Crystal  Method  Elastic tensor component C44 [GPa]  Poisson's ratio (Voigt–Reuss–Hill average)  Isotropic aggregate VP [km/s]  S-wave velocity of the polycrystalline material [km/s]  θD from the mean sound velocity [K]  measured
cubic ZrN  RPBE+SOC  114.5  0.250  7.775  4.486  642.1  C44 = 138 GPa (295 K, neutron scattering), Poisson's ratio = 0.22 (sound velocity), Debye temperature = 515 K (B1, calorimetric, computed per mole of metal atoms, not per mole of all atoms, low-temperature specific heat)